{"formula": "SeSi6", "sg": "Cmcm, #63", "xc": "r²SCAN+rVV10", "volume per atom [Å^3/atom]": 21.2}
{"formula": "BHf5N3", "sg": "P3m1, #156", "xc": "PBEsol", "volume per atom [Å^3/atom]": 13.2}
{"formula": "Sc7Sn2N6", "sg": "P63/mmc", "xc": "r²SCAN+rVV10", "volume per atom [Å^3/atom]": 13.7}
{"formula": "B2C2Ta3", "sg": "P-6m2, #187", "xc": "r²SCAN", "volume per atom [Å^3/atom]": 10.2}
{"formula": "BeGeO6Te", "sg": "P4_2nm, #102", "xc": "r²SCAN+rVV10", "volume per atom [Å^3/atom]": 9.3}
{"formula": "Ni2Cd3Si", "sg": "Fd-3m", "xc": "r²SCAN", "volume per atom [Å^3/atom]": 15.1}
{"formula": "F6GaHgLi", "sg": "P-31c, #163", "xc": "r²SCAN+rVV10", "volume per atom [Å^3/atom]": 12.1}
{"formula": "C8Fr3", "sg": "R-3m, #166", "xc": "r²SCAN+rVV10", "volume per atom [Å^3/atom]": 30.2}
{"formula": "Ba9Ir2", "sg": "Im-3, #204", "xc": "r²SCAN+rVV10", "volume per atom [Å^3/atom]": 51.5}
{"formula": "Au8O24PbSe7", "sg": "P1, #1", "xc": "optB86b-vdW", "volume per atom [Å^3/atom]": 15.3}
{"formula": "FGdGe17O47Si6", "sg": "P1, #1", "xc": "r²SCAN", "volume per atom [Å^3/atom]": 13.6}
{"formula": "C2LaRh", "sg": "P4_1, #76", "xc": "HSE06", "volume per atom [Å^3/atom]": 15.0}
{"formula": "CdBi2", "sg": "Pnnm", "xc": "r²SCAN+rVV10", "volume per atom [Å^3/atom]": 30.5}
{"formula": "KNbSe2", "sg": "P6_3/mmc, #194", "measured": "volume 22.34 Å³/atom (diffraction)", "xc": "r²SCAN+rVV10", "volume per atom [Å^3/atom]": 22.5}
{"formula": "KSr(NH)(NH2)", "sg": "P21/m", "xc": "vdW-DF3-opt2", "volume per atom [Å^3/atom]": 13.4}
{"formula": "BaCHF2", "sg": "P-3, #147", "xc": "r²SCAN+rVV10", "volume per atom [Å^3/atom]": 14.3}